{"compound": "monoclinic wolframite scandium orthoniobate", "system": "zinc at the niobium position, substituted fraction x = 1/4", "method": "HSE06", "theoretical largest energy gap near the Fermi level [eV]": 2.530, "theoretical ε(lowest unoccupied) − ε(highest occupied) [eV]": 0.870, "M_tot per cell [Bohr magnetons]": 3, "highest spin magnetic moment among all atomic sites [Bohr magnetons]": 0.749, "expt.": "ScNbO4 (P2/c): optical gap 4.8 eV (from a fit with excitons, not a Tauc plot, at room temperature, by diffuse reflectance, on a powder)"}